crystal	space group	system	functional	remark	result	experimental value
ordered Ga0.5Al0.5As0.5Sb0.5	P3m1	(0001) biaxial strain, ε = +1.6%	r²SCAN	-	atomic volume 26.5 Å³/atom	-
ordered MgGe0.5Si0.5N2	Pc	uniaxially strained by -0.75% along [001]	GGA-PBE	-	maximum distance from Ge to its first-shell neighbors 1.883 Å; avg. transverse strain ε_T 0.197 %	-
LaI2	I4/mmm	-	PBE+D3(BJ)	-	atomic volume 34.7 Å³/atom	volume = 35.81 Å³/atom (diffraction)
FePt2Ni9	Cmmm	(001) biaxial strain, ε = +3%	SevenNet-0 (machine-learned potential)	-	atomic volume 11.8 Å³/atom	-
Sc5In2N7	I4/mmm	+1.5% [001] uniaxial strain, lateral dimensions fixed	GGA-PBE	-	E(ε) − E(0) 2.270 meV atom⁻¹; uniaxial stress σ (positive in tension) 4.203 GPa	-
CdAs2	I4122	-	PET-MAD-S 1.6 (machine-learned potential)	-	atomic volume 25.6 Å³/atom	-
cubic perovskite PbSnO3	-	relaxed from Pm-3m	MACE-MPA-0 (machine-learned potential)	-	formation energy per atom -1.50 eV/atom	-
ordered Sb2Se1.5Te1.5	Pm	uniaxially strained by -3% along [100]	PET-OMAD-S+D3(BJ) (machine-learned potential)	-	atomic volume 27.0 Å³/atom	-
LaLuAl2O6	Pm	-	GGA-PBEsol	-	formation energy per atom -3.15 eV/atom	-
YSc2N3	Immm	at 4 GPa	GGA-PBE	-	maximum distance from Y to its first-shell neighbors 2.372 Å; relative volume change -2.095 %	-
ordered Na2S0.5Se0.5	P4/mmm	(001) biaxial strain, ε = +1%	PET-MAD-S 1.6 (machine-learned potential)	-	atomic volume 24.7 Å³/atom	-
ordered Ge0.75Si0.25O2	C2	+2% biaxial strain in (001), no Poisson relaxation	r²SCAN	-	hole effective mass (harmonic mean over directions) 2.832 m0; E(ε) − E(0) 0.967 meV atom⁻¹; half-trace of the in-plane stress tensor (compression negative) 0.947 GPa	-
BiAlO3	P4mm	at 2 GPa	LDA	doubtful: it relaxed to a cell whose proportions differ from the given one's by over 8%	atomic volume 10.6 Å³/atom	-
Ni3Cu3Sn2	Amm2	(001) biaxial strain, ε = +1.2%	MACE-MPA-0 (machine-learned potential)	-	E(ε) − E(0) 2.271 meV atom⁻¹; half-trace of the in-plane stress tensor (compression negative) 2.181 GPa	-
ordered In0.5Ga0.25Al0.25Sb0.25As0.75	Cm	uniaxially strained by -3% along [100]	LDA	-	atomic volume 26.0 Å³/atom	-
Mn2Ni5	Immm	-	MACE-MPA-0 (machine-learned potential)	-	Voigt–Reuss–Hill shear modulus 76.80 GPa; Young's modulus E in the Hill approximation 196.9 GPa; Poisson's ratio from the Hill-averaged bulk and shear moduli 0.282; polycrystalline longitudinal sound velocity 5.516 km/s; transverse sound velocity v_t of the polycrystalline aggregate 3.040 km/s; Θ_D (elastic) 446.7 K	-
NaCsGeF6	F-43m	-	GGA-PBEsol	-	crystal density 3.726 g/cm³; mean nearest-neighbor separation 2.023 Å; lattice constant a 8.484 Å; average distance from the Cs site to its 12 nearest neighbors 3.014 Å	-
Na3SbS4	I-43m	+1% uniaxial strain along [111]	rev-vdW-DF2	-	computed min. direct gap 1.661 eV	-
InS	-	free-standing 2D crystal, in-plane ε_xx = ε_yy = +1.5%	GGA-PBE	-	VBM depth below vacuum 6.27 eV	-
Ba3ZrTiSnO9	Amm2	-	MACE-MPA-0 (machine-learned potential)	-	formation energy per atom -2.97 eV/atom	-
ordered In0.6Ga0.2Al0.2P	Imm2	under +3.6% shear between [100] and [010]	GGA-PBEsol	-	electron effective mass 0.10 m0	-
Y2Sc5GaN8	P4/mmm	-	PET-OMat-S (machine-learned potential)	-	lowest zone-centre optic mode frequency (negative when imaginary) -149.3 cm⁻¹	-
B1 YN	-	-	GGA-PBE	-	Voigt–Reuss–Hill shear modulus 121.0 GPa; Young's modulus E in the Hill approximation 289.8 GPa; c11 314.8 GPa; c12 82.04 GPa; c44 124.1 GPa	-
Mn2FeCo	Pmmm	-	r²SCAN	-	electronic DOS in a window of about ±0.2 eV centered on the Fermi energy 0.494 states/eV per atom; avg. Fermi velocity v_F 2.891 10⁵ m/s; DOS spin polarization near E_F 62.63 %; largest on-site spin moment 2.829 μB	-